r²SCAN+U run on triclinic Sr12Co6Si11O42C (P1, triclinic) finished: net moment = 0.0 μB per atom
r²SCAN run on orthorhombic Pd2Se3 (Pmmn, orthorhombic) finished: density = 6.00 g/cm³, energy above competing phases = 10 meV/atom, cohesive energy = 3.50 eV/atom
HSE run on antifluorite Rb2O (Fm-3m, cubic) finished: volume = 26 Å³ per atom [observed: volume = 25.52 Å³/atom (diffraction)]
r²SCAN run on hexagonal Al3Zr5C(11-20) surface (P63/mcm, hexagonal) finished: work function = 4.4 eV